DFT results

LDA run on GaS (P-6m2), sheet, 1 layer finished: calculated electronic band gap = 2.50 eV [lab value: GaS (hexagonal layered, P63/mmc): optical gap 3.02 eV (few layers, film, 2 layers, UV-visible absorption spectroscopy)]
HSE06 run on HfGe2Si3N8 (Cm) finished: calculated electronic band gap = 2.76 eV
PBEsol run on Cu2NiCo (Pmm2) finished: calculated electronic band gap = 0.00 eV
HSEsol run on zinc-blende AlP, (110) face, 5.8 Å thick finished: calculated electronic band gap = 1.06 eV [lab value: bulk AlP (F-43m): band gap 2.45 eV (300 K, indirect absorption edge)]
optB86b-vdW run on WSeS (C2/m), sheet, 3 layers finished: calculated electronic band gap = 1.06 eV [lab value: WSeS (P3m1): optical gap 1.9 eV (film, 1 layer, 0 K, photoluminescence)]
PBEsol run on HfZrCO (R3m) finished: calculated electronic band gap = 0.00 eV
HSE06 run on ordered Mo0.5W0.5S2 (C2/m) finished: calculated electronic band gap = 1.34 eV [lab value: Mo0.5W0.5S2 (alloy, P63/mmc): band gap 1.4 eV (photoluminescence at ambient conditions)]
LDA run on Na4H3F (P4/mmm) finished: calculated electronic band gap = 3.25 eV
HSE06@PBE run on tetragonal ZrSrO3 finished: calculated electronic band gap = 5.60 eV
GW (G₀W₀@PBEsol) run on TiO2 (P63/mmc) finished: calculated electronic band gap = 5.68 eV [lab value: TiO2 (phase not stated): band gap 3.0 eV (298 K)]
PBE0@PBE run on orthorhombic ZnSb (Pbca), (010) surface, 11.5 Å film finished: calculated electronic band gap = 1.44 eV [lab value: bulk ZnSb (orthorhombic, Pbca): band gap 0.5 eV (indirect)]
r2SCAN run on Au2K2GeSe4 (Fddd), (010) face, 7.0 Å thick finished: calculated electronic band gap = 2.15 eV